V2SrO5 [Pmmn, #59]; LDA+U; maximum local spin moment 0.986 μB
TiAlAgO4 [I-4, #82]; DFT-PBEsol; electron effective mass 0.94 m_e
Au2Ga [Fm-3m]; AM05; elastic tensor component C44 18.94 GPa; ν (Hill average) 0.460; polycrystalline P-wave velocity 3.053 km/s; S-wave velocity of the polycrystalline material 0.834 km/s; Debye temperature derived from elastic moduli 107.4 K
AlIn3GaN5 [Imm2, #44]; SevenNet-l3i5 (machine-learned potential); Debye temperature derived from elastic moduli 443.0 K
Tl4C2Te5Se [C2, #5]; DFT (LDA) (remark: doubtful: it includes the strain energy of another functional's geometry); heat of formation 0.4 eV atom⁻¹
NbAl3O7 [Pnma, #62]; DFT-PBEsol; volume per atom 13 Å3/atom
wurtzite ZnTe [P6_3mc, #186], uniaxial strain ε = -1% along [11-20]; DFT-HSE06; electron effective mass 0.12 m_e; vs lab value: unstrained ZnTe (F-43m): electron mass 0.13 m_e
TiTaCo4Pt2 [Pmm2]; DFT-r2SCAN (remark: doubtful); volume per atom 13 Å3/atom
Zr2YSe4 [P2/m]; MACE-MPA-0 (machine-learned potential) (remark: without LO-TO splitting); maximum zone-center phonon frequency (no LO-TO splitting) 212 cm^-1
half-Heusler CuMgSb, ε_biax = +3% in the (001) plane; PET-OMat-S (machine-learned potential); volume per atom 21 Å3/atom; vs lab value: unstrained CuMgSb (F-43m): volume 19.55 Å³/atom (diffraction)
LaCuAuGe2 [I-4m2]; r2SCAN+SOC; volume per atom 19 Å3/atom
LaSr2O3F [P4/nmm, #129]; DFT-r2SCAN (remark: doubtful); mh* (harmonic average over directions) 1.422 m_e